First-principles data

1. cupric oxide in P42/mmc, (101) surface plane, 5.1-Å-thick slab: DFT-PBE work function 5.57 eV; vs experiment: CuO (tenorite, C2/c): work function = 5.3 eV
2. Si3TiV4 in I4/mcm, (101) surface plane, 6.3-Å-thick slab: DFT-PBE work function 4.03 eV
3. YMnAs2 in P4/nmm, (100) surface, 7.7 Å film: DFT-r2SCAN work function 4.00 eV
4. tantalum digermanide, thin (0001)-oriented layer, ca. 11 Å thick, outermost germanium exchanged for arsenic: DFT-PBEsol work function 4.40 eV
5. S3Sb4Te3, Sn-on-Sb substitution (site 2 of 2) in a sheet, site fraction 1/8: optB88-vdW (remark: doubtful) work function 5.44 eV
6. RhRu2 in Cmcm, (001) surface plane, 6.4-Å-thick slab: DFT-PBEsol work function 5.21 eV
7. sulfur in Pm-3m, (11-20) surface plane, 5.3-Å-thick slab: PBEsol+D3(BJ) work function 5.24 eV; vs experiment: S (Fddd): work function = 5.4 eV
8. W, (001) film, about 8 Å thick: PBE+rVV10L work function 4.44 eV
9. PtSn4 in Ccce, (001) surface, 9.6 Å film: DFT-r2SCAN work function 4.39 eV; vs experiment: PtSn4 (orthorhombic PtSn4, Ccce): work function = 4.7 eV (film, (010) face, photoemission secondary electron cut-off)
10. GeSiTi in C2/c, (001) surface plane, 8.7-Å-thick slab: DFT-PBE work function 3.81 eV
11. C3Nb2Ta in P-3m1, (10-10) surface plane, 10.9-Å-thick slab: DFT-PBEsol work function 4.11 eV
12. CuTi2 in I4/mmm, (100) surface plane, 5.8-Å-thick slab: vdW-DF-C09 work function 3.10 eV
13. rock-salt tin selenide, (110) surface plane, 14.7-Å-thick slab: DFT-PBEsol work function 4.15 eV; vs experiment: SnSe (Pnma): work function = 3.9 eV
14. PtNiGeSi in Pmn21, (100) surface, 3.5 Å film: DFT-PBEsol work function 4.83 eV
15. NbO4Ti in Cmmm, (010) surface plane, 3.4-Å-thick slab: DFT-PBE work function 5.25 eV
16. GaIn in Pm-3m, (110) surface plane, 7.5-Å-thick slab: DFT-PBE work function 4.01 eV